DFT results

| Formula | Symmetry | Case | expt. | Functional | Result |
|---|---|---|---|---|---|
| HgAsF6 | R-3, No. 148 | - | - | r2SCAN+rVV10 | theoretical bandgap 0.47 eV |
| Zn3(PO4)2 | R-3m | - | - | PBEsol | bulk modulus B 158 GPa |
| B22P4S3 | R-3m | - | - | r2SCAN with the gap of HSE06, with independent particles | largest principal refractive index in the long-wavelength limit 2.66; Wemple–DiDomenico oscillator energy 6.8 eV |
| PtTiO4 | Cmmm, No. 65 | temperature: 300 | - | r2SCAN+U | maximum directional κ_L at 300 K from the r2SCAN+U phonon Boltzmann transport equation 44.97 W/(m·K); directionally averaged isotopically pure lattice thermal conductivity κ_lat at 300 K from the Boltzmann transport equation with r²SCAN+U 27.33 W/(m·K); 4-phonon to total scattering rate ratio τ_4ph⁻¹/τ_tot⁻¹ for heat-carrying modes (phonon BTE, r2SCAN+U, 300 K) 7.3 %; phonon mean free path at 50% cumulative lattice thermal conductivity at 300 K (BTE, r2SCAN+U) 52.5 nm; κ_ph,a (300 K, r2SCAN+U BTE) 18.70 W/(m·K); lattice contribution to the thermal conductivity along b at 300 K (Peierls–Boltzmann equation, r2SCAN with a Hubbard U correction) 17.67 W/(m·K) |
| LaY3O6 | Ia-3, No. 206 | temperature: 300 | - | r²SCAN | LTC in the direction of easiest heat flow at 300 K from the phonon Boltzmann equation at the r2SCAN level 6.96 W/(m·K); κ_L (avg., isotopically pure, 300 K, r2SCAN-BTE) 6.98 W/(m·K); four-phonon contribution to the total scattering rate of heat-carrying phonons at 300 K (BTE, r2SCAN) 2.0 %; r2SCAN BTE mean free path Λ_50 at 50% thermal conductivity accumulation at 300 K 86.6 nm; r2SCAN phonon thermal conductivity in the a direction at 300 K from Boltzmann transport theory 6.96 W/(m·K); BTE-calculated b-direction phonon thermal conductivity κ_ph at 300 K in r2SCAN 6.96 W/(m·K) |
| 3R-MoSe2 | R3m | - | MoSe2 (R3m): optical gap = 1.54 eV (nanostructure, 1 layer, photoluminescence) | HSE06 | theoretical bandgap 1.41 eV |
| ScInSeS | R3m, No. 160 | - | - | HSE06+D3 | theoretical minimum direct band gap 1.80 eV; calculated density 4.93 g cm⁻³; E_hull (compound itself excluded from the hull) 67 meV atom⁻¹ |
| MgZnS2 | I-42d | temperature: 300 | - | Boltzmann equation in PET-MAD, on a structure that the potential relaxed and DFT didn't | relative weight of the Wigner coherence term in κ_lat at 300 K (BTE with an ML interatomic potential) 1.18 %; 4ph share of the total scattering rate of heat-carrying phonons at 300 K (phonon BTE with an ML potential) 8.3 %; phonon mean free path at 50% cumulative lattice thermal conductivity at 300 K (BTE, machine-learning potential) 184.9 nm; lattice thermal conductivity along the a axis at 300 K from the Boltzmann transport equation with a machine learning interatomic potential 16.97 W/(m·K); MLIP-based phonon thermal conductivity in the b direction at 300 K from Boltzmann transport theory 16.97 W/(m·K); κ_ph ∥ c (300 K, BTE, ML potential) 16.81 W/(m·K) |
| Pd4CuH4 | I4/m | - | - | PBEsol | magnetic moment per atom 0.00 μ_B/atom |
| MgSc2Hf2TiN6 | C2/m, No. 12 | - | - | r2SCAN, from the optical spectrum | free-carrier plasma energy 4.94 eV |
| YScH | P63/mmc | start: r²SCAN | - | G0W0 from r2SCAN | inelastic lifetime τ of 2 eV electrons in the G0W0 approximation 2.7 fs; inelastic mean free path of electrons at 2 eV from one-shot GW 0.5 nm; G0W0 hole lifetime at 2 eV 1.4 fs; hot-hole inelastic mean free path λ_h at 2 eV from one-shot GW 0.5 nm; inelastic mean free path of electrons at 5 eV from one-shot GW 0.3 nm |
| KNa3Ca2Si2S8 | P2 | - | - | HSE06 | V/N 22.9 Å3/atom |
| Ba2HfNbO6 | Fm-3m, No. 225 | (110) surface plane | - | PBEsol | workfunction 2.76 eV |
| ScTi2Co2Sb3 | Pmn21, No. 31 | - | - | r2SCAN+rVV10 | calculated density 6.89 g cm⁻³; E_hull (compound itself excluded from the hull) 68 meV atom⁻¹; energy of cohesion 4.77 eV per atom |
| MgZr3CN3 | Pm-3m | - | - | r²SCAN | V/N 12.0 Å3/atom |
| PrFeOS2 | Pbcm, No. 57 | - | - | r²SCAN | calculated density 5.07 g cm⁻³; E_hull (compound itself excluded from the hull) 73 meV atom⁻¹ |
| PbZnO2 | Pnma, No. 62 | - | - | HSE06 | magnetic moment per atom 0.00 μ_B/atom |
| Au4Cd3Zn | P4/mmm | - | - | r²SCAN | E_form -0.21 eV per atom |
| Re3CoOs | Cmcm, No. 63 | - | - | r²SCAN | bulk modulus B 352 GPa |
| SnGeSi4 | P2/m, No. 10 | - | - | HSE06 | theoretical minimum direct band gap 0.65 eV |
| NdNbO4 (neodymium orthoniobate) | I41/amd, No. 141 | - | - | PBEsol | ΔE(f → empty bands) in the Hubbard-I limit 7.0 eV |
| CsLi3Mg3Bi2Se2 | I-4m2 | - | - | r2SCAN+rVV10 | calculated density 4.55 g cm⁻³; E_hull (compound itself excluded from the hull) 37 meV atom⁻¹; energy of cohesion 2.91 eV per atom |
| Na6ZnO4 | P63mc | - | - | r²SCAN | G 30 GPa; Young's modulus 79 GPa |
| Ba3LaSb3 | R3c, No. 161 | - | - | r2SCAN with the gap of HSE06, with independent particles | extinction coefficient k of the film at 365 nm 1.51; index of refraction of the film at 365 nm 2.86 |
| Pt4SnGe3Te4 | R3, No. 146 | - | - | r2SCAN+rVV10 | calculated density 10.62 g cm⁻³; E_hull (compound itself excluded from the hull) 37 meV atom⁻¹; energy of cohesion 4.67 eV per atom |
| LuNi2B2C (lutetium nickel borocarbide) | I4/mmm, No. 139 | - | - | r²SCAN | bulk modulus B 204 GPa |
| Ba4ZnGa12Sn4P6 | I-43m, No. 217 | (100) surface plane | - | r²SCAN | γ_surf 0.81 J/m^2 |
| Cd2SbI | I-42d | - | - | r2SCAN+rVV10 | magnetic moment per atom 0.00 μ_B/atom |
| ScAlTiO5 | Pnma, No. 62 | - | - | r²SCAN | theoretical bandgap 3.50 eV |
| CuB4As3S2 | I-4m2, No. 119 | - | - | r²SCAN | V/N 14.0 Å3/atom |
| RbGeB3 | R-3m, No. 166 | temperature: 300 | - | Boltzmann equation in PET-MAD, on a structure that the potential relaxed and DFT didn't | relative weight of the Wigner coherence term in κ_lat at 300 K (BTE with an ML interatomic potential) 1.22 %; 4ph share of the total scattering rate of heat-carrying phonons at 300 K (phonon BTE with an ML potential) 5.9 %; phonon mean free path at 50% cumulative lattice thermal conductivity at 300 K (BTE, machine-learning potential) 78.7 nm; lattice thermal conductivity along the a axis at 300 K from the Boltzmann transport equation with a machine learning interatomic potential 14.65 W/(m·K); MLIP-based phonon thermal conductivity in the b direction at 300 K from Boltzmann transport theory 14.65 W/(m·K); κ_ph ∥ c (300 K, BTE, ML potential) 4.48 W/(m·K) |
| Li3Ag4AuSi4P8 | P2, No. 3 | - | - | r²SCAN | calculated density 4.64 g cm⁻³; E_hull (compound itself excluded from the hull) 22 meV atom⁻¹; energy of cohesion 3.57 eV per atom |